Computed values

HSE06 hybrid DFT predicts that LaAc₃O₃(O₂)₃ (space group P-1) has a theoretical electronic band gap of 4.9 eV.
r2SCAN+rVV10 predicts that Mg2PdO4 (space group P4122) has a theoretical electronic band gap of 2.0 eV.
HSE06 hybrid DFT predicts that CaN₇ (space group C2/m) has a theoretical electronic band gap of 0.0 eV.
HSE06 hybrid DFT gives ordered GeTe₀.₂Se₀.₈ (space group C2/m) a theoretical electronic band gap of 0.3 eV.
HSE06+D3 gives niobium trisulphide-I a theoretical electronic band gap of 1.0 eV. When it is measured, the band gap is 1.0 eV (photoconduction edge).
DD-RSH-CAM gives MgAl₂Si₁₀O₂₄ (space group P1) a theoretical electronic band gap of 9.7 eV.
r2SCAN meta-GGA predicts that ZnGe2S2Br2 (space group Pm) has a theoretical electronic band gap of 1.1 eV.
HSE06 hybrid DFT predicts that La₃CuO₃Se₂ (space group P4/nmm) has a theoretical electronic band gap of 2.7 eV.
DFT (PBEsol) gives Ti29S30 (space group Cm) a theoretical electronic band gap of 0.0 eV.
GW (G0W0@HSE06) gives chalcopyrite In₀.₅Ga₀.₅Sb (start: HSE06) a theoretical electronic band gap of 0.5 eV. Measurements on In0.5Ga0.5Sb (alloy, F-43m) find a band gap of 0.34 eV.
HSE06 hybrid DFT gives AlGeO₂(AsO₄) (space group P1) a theoretical electronic band gap of 5.4 eV.
r2SCANh predicts that NaSr₄GeSe₄ (space group P-4) has a theoretical electronic band gap of 1.4 eV.
HSE06 hybrid DFT gives Lu3AlO6 (space group R-3) a theoretical electronic band gap of 6.1 eV.
HSE06 hybrid DFT predicts that SiS₂ (silicon(IV) sulfide) (space group P-3c1) has a theoretical electronic band gap of 2.3 eV.
r2SCAN meta-GGA predicts that Ti₃Fe₃Al₂ (space group R-3m) has a theoretical electronic band gap of 0.0 eV.
HSE06 hybrid DFT predicts that orthorhombic beryllium silicon nitride has a theoretical electronic band gap of 6.5 eV.
r2SCAN+rVV10 gives Ba₃PbSe₄ (space group Pm-3m) a theoretical electronic band gap of 1.9 eV.
r2SCAN meta-GGA gives Y5ZrAl3Si6 (space group Imm2) a theoretical electronic band gap of 0.0 eV.
HSE06 hybrid DFT gives K2MgSiS4 (space group I-42m) a theoretical electronic band gap of 4.9 eV.
HSE06 hybrid DFT predicts that LiIn₂AsTe₂ (space group P-4m2) has a theoretical electronic band gap of 1.3 eV.
HSE06 hybrid DFT gives sinhalite (MgAlBO₄) a theoretical electronic band gap of 8.2 eV.
HSE06 hybrid DFT gives Cs₃Ga₁₃As₁₀ (space group R-3) a theoretical electronic band gap of 0.8 eV.
an optimally tuned hybrid with spin-orbit coupling predicts that Ba₅Sb₂O₂ (space group Amm2) has a theoretical electronic band gap of 1.0 eV.
HSE06 hybrid DFT predicts that CaHf(BO3)2 (space group R-3) has a theoretical electronic band gap of 7.0 eV.
r2SCAN+rVV10 predicts that LiCdBi (space group F-43m) has a theoretical electronic band gap of 0.0 eV.
HSE06 hybrid DFT predicts that CsCuMgTe₂ (space group I-4m2) has a theoretical electronic band gap of 2.8 eV.
r2SCAN meta-GGA predicts that CsPd₄Se₂Cl₄ (space group I-4m2) has a theoretical electronic band gap of 0.0 eV.
r2SCAN meta-GGA gives LuCoSi (space group Pnma) a theoretical electronic band gap of 0.0 eV.
DD-RSH-CAM with spin-orbit coupling gives BaSrAg₄Si₂S₈ (space group P222) a theoretical electronic band gap of 2.4 eV.
HSE06 hybrid DFT gives Ti2V2O9 (space group C2/m) a theoretical electronic band gap of 3.3 eV.
HSE06 hybrid DFT gives Ca₅Mn₂N₆ (space group Pm) a theoretical electronic band gap of 1.8 eV.
r2SCAN+rVV10 predicts that MoB₂S₄ (space group P-6) has a theoretical electronic band gap of 1.5 eV.